DFT results

When Bi3Se4 (R-3m) is measured, a = 4.23, c = 40.4 Å (powder XRD). Bi3Se4 (bismuth selenide) (space group R-3m) was studied in PBE+D3(BJ), where its lattice constant a equals 4.324 Å, its lattice constant c equals 36.71 Å, its density equals 7.900 g/cm³, its mean distance to the nearest neighbour equals 2.913 Å, its shortest distance from Se to its first shell of neighbours equals 2.867 Å and its longest distance from Se to its first shell of neighbours equals 3.147 Å.
A free-standing 2D crystal of WMoSe3Te (+0.75% uniaxial strain along the shortest lattice vector) was studied in DFT (PBEsol), where its lattice constant a equals 3.346 Å, its lattice constant b equals 5.738 Å, its mean distance to the nearest neighbour equals 2.548 Å, its height between the outermost atoms equals 3.537 Å, its shortest distance from Mo to its first shell of neighbours equals 2.515 Å and its longest distance from Mo to its first shell of neighbours equals 2.693 Å.
Mg2Zn2S3Se (space group P1) (ordered, space group Cm, 50% unlike pairs) was studied in r2SCAN meta-GGA, where its lattice constant a equals 3.953 Å, its lattice constant b equals 6.849 Å, its lattice constant c equals 6.848 Å, its density equals 3.368 g/cm³ and its mean distance to the nearest neighbour equals 2.375 Å.
Within PBE+U, Cr2MnAl3O9 (chromium manganese aluminum oxide) (space group P2_1) is found to have a lattice constant a of 5.039 Å, a lattice constant b of 11.54 Å, a lattice constant c of 5.765 Å and a β of the conventional cell of 107.9 °.
Fe2BiAsO6 (space group R3) (+3% isotropic strain within the (0001) plane) was studied in DFT (PBEsol), where its lattice constant a equals 5.568 Å, its lattice constant c equals 13.60 Å, its density equals 6.707 g/cm³, its mean distance to the nearest neighbour equals 1.921 Å, its shortest distance from Bi to its first shell of neighbours equals 2.272 Å and its longest distance from Bi to its first shell of neighbours equals 2.640 Å.
K2Ti3VO9 (potassium titanium vanadium oxide) (space group C2/m) was studied in PBE+U, where its lattice constant a equals 18.62 Å, its lattice constant b equals 3.831 Å, its lattice constant c equals 12.12 Å and its β of the conventional cell equals 107.2 °.
Within DFT (PBE), BiSbO4 (space group I41/a) (at 7.5 GPa) is found to have a lattice constant a of 5.315 Å, a lattice constant c of 11.27 Å, a density of 8.238 g/cm³, a mean distance to the nearest neighbour of 1.999 Å, a shortest distance from Bi to its first shell of neighbours of 2.392 Å and a longest distance from Bi to its first shell of neighbours of 2.457 Å.
GdYbAl2O6 (gadolinium ytterbium aluminum oxide) (space group P-3m1) (under 10 GPa pressure) was studied in DFT (PBEsol), where its lattice constant a equals 3.373 Å, its lattice constant c equals 11.25 Å, its density equals 7.196 g/cm³ and its mean distance to the nearest neighbour equals 1.900 Å.
Within DFT (PBEsol), Cu2ZnTiS4 (copper zinc titanium sulfide) (space group I-42m) is found to have a lattice constant a of 5.315 Å, a lattice constant c of 10.39 Å, a density of 4.170 g/cm³, a mean distance to the nearest neighbour of 2.274 Å and a shortest distance from Cu to another atom of 2.264 Å.
Within DFT (PBEsol), CuGa5Se8 (copper gallium selenide) (space group P-42m) is found to have a lattice constant a of 5.445 Å, a lattice constant c of 11.06 Å, a density of 5.285 g/cm³ and a mean distance to the nearest neighbour of 2.415 Å.
In experiments on InBr (Cmcm), a = 4.46, b = 12.39, c = 4.73 Å (diffraction, on the paper's own axes). In experiments on unstrained InBr (orthorhombic, Cmcm), the density is 4.96 g/cm³. InBr (space group Cmcm) (+2% uniaxial strain along [100]) was studied in rev-vdW-DF2, where its lattice constant a equals 4.600 Å, its lattice constant b equals 12.31 Å, its lattice constant c equals 4.568 Å, its density equals 4.998 g/cm³, its mean distance to the nearest neighbour equals 3.026 Å and its shortest distance from In to its first shell of neighbours equals 3.026 Å.
MoReSe4 (molybdenum rhenium selenide) (space group P-6m2) was studied in PBE+D3(BJ), where its lattice constant a equals 3.254 Å, its lattice constant c equals 12.63 Å, its density equals 8.573 g/cm³, its mean distance to the nearest neighbour equals 2.525 Å, its shortest distance from Re to its first shell of neighbours equals 2.526 Å and its longest distance from Re to its first shell of neighbours equals 2.526 Å.
ZrTiSi4 (zirconium titanium silicide) (space group F222) was studied in r2SCAN meta-GGA, where its lattice constant a equals 4.952 Å, its lattice constant b equals 8.490 Å, its lattice constant c equals 8.769 Å, its density equals 4.530 g/cm³, its mean distance to the nearest neighbour equals 2.596 Å and its shortest distance from Si to its first shell of neighbours equals 2.575 Å.
Within r2SCAN meta-GGA, W2MoGeSi5 (space group Cm) (+2% biaxial strain in the (100) plane) is found to have a lattice constant a of 11.99 Å, a lattice constant b of 4.660 Å, a lattice constant c of 4.640 Å, a density of 8.822 g/cm³, a mean distance to the nearest neighbour of 2.589 Å and a shortest distance from Mo to its first shell of neighbours of 2.576 Å.
Within DFT (PBEsol), PtPd4NiSi3 (space group Pm) is found to have a lattice constant a of 6.439 Å, a lattice constant b of 3.372 Å, a lattice constant c of 6.440 Å, a density of 10.35 g/cm³, a mean distance to the nearest neighbour of 2.417 Å and a β of the conventional cell of 118.7 °.
TiMoVN3 (titanium molybdenum vanadium nitride) (space group Imm2) (under 3 GPa pressure) was studied in r2SCAN meta-GGA, where its lattice constant a equals 2.944 Å, its lattice constant b equals 4.203 Å, its lattice constant c equals 9.091 Å, its density equals 6.990 g/cm³, its mean distance to the nearest neighbour equals 2.061 Å and its shortest distance from Ti to its first shell of neighbours equals 2.054 Å.
Ti3Pt3Ge2Si (space group P3m1) (+1% biaxial strain in the (0001) plane) was studied in DFT (PBE), where its lattice constant a equals 4.254 Å, its lattice constant c equals 10.25 Å, its density equals 9.322 g/cm³, its mean distance to the nearest neighbour equals 2.563 Å, its shortest distance from Pt to its first shell of neighbours equals 2.524 Å and its longest distance from Pt to its first shell of neighbours equals 2.617 Å.
Experimentally, unstrained AlP (F-43m) has a density of 2.42 g/cm³. Experimentally, unstrained AlP (cubic, F-43m) has a = 5.451 Å. zinc blende aluminum monophosphide (space group F-43m) (+1% isotropic strain within the (111) plane) was studied in DFT (PBEsol), where its lattice constant a equals 5.498 Å, its density equals 2.317 g/cm³, its mean distance to the nearest neighbour equals 2.371 Å, its shortest distance from Al to its first shell of neighbours equals 2.371 Å, its longest distance from Al to its first shell of neighbours equals 2.384 Å and its strain normal to the (111) plane equals -0.555 %.
Co2PdNiGe4 (space group Pm) (+2% uniaxial strain along [010]) was studied in DFT (PBEsol), where its lattice constant a equals 5.276 Å, its lattice constant b equals 3.471 Å, its lattice constant c equals 5.964 Å, its density equals 8.721 g/cm³, its mean distance to the nearest neighbour equals 2.349 Å and its shortest distance from Ni to its first shell of neighbours equals 2.360 Å.
Within DFT (PBE), WMoN2 (space group P-3m1) (+2.4% biaxial strain in the (0001) plane) is found to have a lattice constant a of 2.927 Å, a lattice constant c of 5.665 Å, a density of 12.16 g/cm³, a mean distance to the nearest neighbour of 2.200 Å, a shortest distance from Mo to its first shell of neighbours of 2.214 Å and a longest distance from Mo to its first shell of neighbours of 2.214 Å.
Ru3MnO8 (ruthenium manganese oxide) (space group C2/m) was studied in DFT (PBE), where its lattice constant a equals 9.024 Å, its lattice constant b equals 6.097 Å, its lattice constant c equals 4.514 Å, its density equals 6.500 g/cm³, its mean distance to the nearest neighbour equals 1.931 Å and its β of the conventional cell equals 90.12 °.
Hf3TiN4 (space group Pm-3m) was studied in DFT (PBE), where its lattice constant a equals 4.486 Å, its density equals 11.76 g/cm³ and its mean distance to the nearest neighbour equals 2.243 Å.
Experimentally, Cu2ZnSnS4 (I-42m) has a = 5.427, c = 10.848 Å (kesterite, powder, X-ray diffraction) and a density of 4.567 g/cm³ (kesterite, powder, X-ray density, X-ray diffraction). stannite copper zinc tin sulphide was studied in DFT (PBEsol), where its lattice constant a equals 5.374 Å, its lattice constant c equals 10.77 Å, its density equals 4.693 g/cm³ and its mean distance to the nearest neighbour equals 2.301 Å.
Within DFT (PBEsol), TaNbNi2Si4 (tantalum niobium nickel silicide) (space group Pmmm) (under 2.5 GPa pressure) is found to have a lattice constant a of 3.753 Å, a lattice constant b of 4.638 Å, a lattice constant c of 6.112 Å, a density of 7.861 g/cm³, a mean distance to the nearest neighbour of 2.349 Å and a mean distance from the Ni site to its 12 nearest neighbours of 2.634 Å.
Within DFT (PBEsol), Ni2GeSi (space group Pmc2_1) (uniaxial strain ∥ [010]: -1%) is found to have a lattice constant a of 3.412 Å, a lattice constant b of 5.584 Å, a lattice constant c of 5.221 Å, a density of 7.282 g/cm³, a mean distance to the nearest neighbour of 2.291 Å and a shortest distance from Si to its first shell of neighbours of 2.267 Å.
Within DFT (PBEsol), Mn6InGaN2 (manganese indium gallium nitride) (space group P4/mmm) (-1.5% isotropic strain within the (001) plane) is found to have a lattice constant a of 3.715 Å, a lattice constant c of 7.714 Å, a density of 8.457 g/cm³, a mean distance to the nearest neighbour of 2.023 Å, a shortest distance from Mn to its first shell of neighbours of 1.861 Å and a longest distance from Mn to its first shell of neighbours of 1.945 Å.
Sc2Ge2Te5 (space group P-3m1) (uniaxial strain ∥ [1-100]: -3%) was studied in rev-vdW-DF2, where its lattice constant a equals 4.082 Å, its lattice constant c equals 17.21 Å, its density equals 5.735 g/cm³, its mean distance to the nearest neighbour equals 2.893 Å, its shortest distance from Te to its first shell of neighbours equals 2.824 Å and its longest distance from Te to its first shell of neighbours equals 3.065 Å.
MoPtNi intermetallic (space group Imm2) (uniaxial strain ∥ [001]: -1%) was studied in DFT (PBEsol), where its lattice constant a equals 2.696 Å, its lattice constant b equals 3.780 Å, its lattice constant c equals 7.902 Å, its density equals 14.42 g/cm³, its mean distance to the nearest neighbour equals 2.605 Å and its shortest distance from Pt to its first shell of neighbours equals 2.597 Å.
Li4InVO6 (lithium indium vanadium oxide) (space group Cm) (+0.5% isotropic strain within the (001) plane) was studied in DFT (PBEsol), where its lattice constant a equals 5.621 Å, its lattice constant b equals 9.984 Å, its lattice constant c equals 4.938 Å, its density equals 3.470 g/cm³, its mean distance to the nearest neighbour equals 1.810 Å and its shortest distance from O to its first shell of neighbours equals 1.698 Å.
ZrTiN2 (zirconium titanium nitride) (space group R-3m) (+1.6% isotropic strain within the (0001) plane) was studied in DFT (PBE), where its lattice constant a equals 3.187 Å, its lattice constant c equals 30.27 Å, its density equals 6.253 g/cm³, its mean distance to the nearest neighbour equals 2.219 Å, its shortest distance from Zr to its first shell of neighbours equals 2.272 Å and its longest distance from Zr to its first shell of neighbours equals 2.282 Å.
Y3Sc2InN6 (space group Cm) (-1% biaxial strain in the (001) plane) was studied in DFT (PBEsol), where its lattice constant a equals 14.31 Å, its lattice constant b equals 3.304 Å, its lattice constant c equals 6.694 Å, its density equals 5.992 g/cm³, its mean distance to the nearest neighbour equals 2.266 Å and its shortest distance from In to its first shell of neighbours equals 2.267 Å.
Ge2SiC (space group R3m) was studied in r2SCAN+rVV10, where its lattice constant a equals 3.148 Å, its lattice constant c equals 27.49 Å, its density equals 3.913 g/cm³ and its mean distance to the nearest neighbour equals 2.255 Å.